Computed values

DFT (PBE) run on YReB4 (space group Cmmm, #65) finished: volume = 10 Å^3/atom
r2SCAN meta-GGA run on Ca2Rh3Be (space group R-3m) finished: volume = 17 Å^3/atom
r2SCAN meta-GGA run on Be11C4N2 (space group R-3m) finished: volume = 7 Å^3/atom
DFT (PBEsol) run on PuCm2O5 (space group R-3m) finished: volume = 14 Å^3/atom
r2SCAN meta-GGA run on orthorhombic antimony trioxide (space group Pccn, #56) finished: volume = 17 Å^3/atom [measured: volume = 16.50 Å³/atom (diffraction)]
r2SCAN meta-GGA run on TmPt2Sn (space group P63/mmc, #194) finished: volume = 20 Å^3/atom
r2SCAN+rVV10 run on RbTaS3 (space group Cmc21, #36) finished: volume = 26 Å^3/atom
r2SCAN meta-GGA run on Rb3Nd2Ag3O6 (space group R-3) finished: volume = 21 Å^3/atom